Computed values

orthorhombic ScThS3 [Cmcm, No. 63] by r2SCAN+rVV10 => mass per unit volume 5.81 g/cm^3, energy relative to the most stable decomposition products 20 meV per atom, cohesive energy E_c 6.20 eV atom⁻¹, electronic DOS g(E_F) 0.29 per eV per atom
TlNbI6 [R3] by r2SCAN+rVV10 => shear modulus 6 GPa, modulus of elasticity 15 GPa
trigonal DyMg2S3 [P-3m1, No. 164], (10-12) facet by r2SCAN+rVV10 => work function Φ 2.46 eV
rhombohedral Ti4Nb4C5N3 [R-3m, No. 166] by DFT (r2SCAN) => shear modulus 203 GPa, modulus of elasticity 496 GPa
V2Mn3Fe4Si3 [Imm2] by DFT (r2SCAN) => mass per unit volume 7.33 g/cm^3, energy relative to the most stable decomposition products 33 meV per atom, cohesive energy E_c 4.64 eV atom⁻¹, electronic DOS g(E_F) 0.22 per eV per atom
NaCu2AsSe4 [I-42m], (101) surface by DFT (r2SCAN) (remark: may be polar) => surface energy γ 0.32 J/m^2
orthorhombic NiO(OH) [Pnma, No. 62] by r2SCAN+U => mean atomic volume 7.8 Å3/atom
tetragonal LiCuFeSnS4 [I-4, No. 82] by DFT (r2SCAN) => shear modulus 24 GPa, modulus of elasticity 64 GPa
chalcopyrite ZnGeAs2 [I-42d, No. 122], temperature: 300, mass of: Zn, mass: 24.3 by Boltzmann equation in the hybrid HSE06, with Zn's mass set to 24.3 => relative coherence contribution to the lattice thermal conductivity at 300 K (BTE, HSE06, mass of one element modified) 0.55 %, four-phonon scattering fraction for heat-carrying phonons at 300 K (BTE, HSE06, one element's mass changed) 9.0 %, MFP above which phonons carry half of the heat at 300 K (HSE06 Boltzmann transport, mass of one element altered) 334.8 nm, κ_lat(300 K) along the a axis from the BTE with HSE06 force constants and mass substitution on one element 29.15 W/(m·K), BTE-calculated LTC along the b axis at 300 K using the HSE06 hybrid functional with one element assigned a different mass 29.15 W/(m·K), κ_ph parallel to c at 300 K from the Peierls–Boltzmann equation at the HSE06 level, with one element assigned a different mass 31.46 W/(m·K)
Mo4P3Te2 [R-3m] by r2SCAN+D4 => mean atomic volume 17.9 Å3/atom
trigonal KLuMg6Se4S4 [P-3m1, No. 164], temperature: 300 by Boltzmann equation in PET-MAD, on a structure that the potential relaxed and DFT didn't => mean lattice thermal conductivity κ_L at 300 K (BTE, machine learning potential) 7.43 W/(m·K), largest eigenvalue of the κ_l tensor at 300 K (MLIP + BTE) 10.24 W/(m·K), lattice thermal conductivity along the least conductive direction at 300 K (BTE, machine-learned potential) 1.80 W/(m·K), lattice thermal conductivity anisotropy ratio κ_max/κ_min at 300 K (BTE, machine-learned potential) 5.69, direction-averaged LTC in the isotopically pure limit at 300 K (MLP-based phonon BTE) 7.84 W/(m·K), average phonon linewidth-to-frequency ratio at 300 K from the Boltzmann transport equation with a machine-learned interatomic potential 0.90 %
cubic ordered Hg0.25Cd0.75Se [P-43m, No. 215], temperature: 300 by Boltzmann equation in r2SCAN+rVV10 => directionally averaged lattice thermal conductivity κ_L at 300 K from the r2SCAN phonon BTE 1.15 W/(m·K), lowest directional κ_L at 300 K (r2SCAN, phonon BTE) 1.15 W/(m·K), max-to-min anisotropy ratio of the phonon thermal conductivity at 300 K from r²SCAN BTE calculations 1.00, mean relative phonon linewidth at 300 K (dispersion-corrected r2SCAN) 3.4 %, Wigner coherence term as a fraction of the total lattice thermal conductivity at 300 K (r2SCAN, Boltzmann transport) 9.14 %
LuHfAu4 [P4/mmm] by r2SCAN, with independent particles => thin-film extinction coefficient (k) at λ = 248 nm 2.20, n (film, λ = 248 nm) 2.42
monoclinic CuGaTeS [Cc, No. 9] by DFT (r2SCAN) => r2SCAN-BTE κ_l ∥ a at 300 K 8.01 W/(m·K), b-axis lattice thermal conductivity at 300 K from the Boltzmann transport equation with r2SCAN 7.06 W/(m·K), c-axis lattice thermal conductivity at 300 K from the Boltzmann transport equation with r2SCAN 8.65 W/(m·K), phonon mean free path at 50% cumulative lattice thermal conductivity at 300 K (BTE, r2SCAN) 149.5 nm, r2SCAN-BTE orientationally averaged lattice thermal conductivity at 300 K in the isotopically pure limit 8.12 W/(m·K), τ_4ph⁻¹/τ_tot⁻¹ for heat-carrying modes (r2SCAN-BTE, T = 300 K) 11.7 %
rhombohedral CaBiF6 [R-3, No. 148] by DFT (r2SCAN) => formation enthalpy -2.91 eV atom⁻¹
rhombohedral Sr6Ca2YO9 [R-3, No. 148], (2-1-13) facet by r2SCAN+rVV10 => surface energy γ 0.84 J/m^2
Lu3Os [Pnma] by DFT (r2SCAN) => magnetic moment 0.00 μB per atom
tetragonal BeGa2SnN4 [I-42m, No. 121], temperature: 300 by r2SCAN+rVV10 => κ_L along the highest-κ direction at 300 K (r2SCAN, BTE) 56.64 W/(m·K), r2SCAN-BTE orientationally averaged lattice thermal conductivity at 300 K in the isotopically pure limit 59.09 W/(m·K), τ_4ph⁻¹/τ_tot⁻¹ for heat-carrying modes (r2SCAN-BTE, T = 300 K) 2.2 %, phonon mean free path at 50% cumulative lattice thermal conductivity at 300 K (BTE, r2SCAN) 170.2 nm, r2SCAN-BTE κ_l ∥ a at 300 K 56.64 W/(m·K), b-axis lattice thermal conductivity at 300 K from the Boltzmann transport equation with r2SCAN 56.64 W/(m·K)
orthorhombic LaAlN2 [Pna2_1, No. 33] by DFT (r2SCAN) (remark: without LO-TO splitting) => highest-frequency Γ mode without LO–TO splitting 775 1/cm
orthorhombic Sc2SeS2 [Immm, No. 71] by Boltzmann equation in r2SCAN => Wigner coherence term as a fraction of the total lattice thermal conductivity at 300 K (r2SCAN, Boltzmann transport) 1.46 %, max-to-min anisotropy ratio of the phonon thermal conductivity at 300 K from r²SCAN BTE calculations 1.68, lowest directional κ_L at 300 K (r2SCAN, phonon BTE) 7.47 W/(m·K), average frequency-normalised phonon linewidth at 300 K (Boltzmann transport, r2SCAN) 1.35 %, directionally averaged lattice thermal conductivity κ_L at 300 K from the r2SCAN phonon BTE 9.93 W/(m·K)
orthorhombic CuGeO3 by hybrid DFT (HSE06) => calculated bandgap 3.95 eV; vs expt.: band gap 3.5 eV (orthorhombic chain germanate, optical absorption)
half-Heusler ZrCoBi by r2SCAN's bands fitted to HSE06's (with spin-orbit coupling) => band gap used in the calculation (HSE06 with spin-orbit coupling) 1.24 eV
monoclinic MoTc4Si3 [C2/m, No. 12], (0 1 1) facet by DFT (r2SCAN) => surface energy γ 2.16 J/m^2
orthorhombic GaSbSe [Pnma, No. 62], wavelength: 980, thickness: 1000, diameter: 20, bias: 1, gap: HSE06, bands: hse06 by AMSET (on HSE06's bands) => μ_n (photodiode) 355.0 cm²/(V s), photodiode hole mobility μ_h 181.7 cm²/(V s)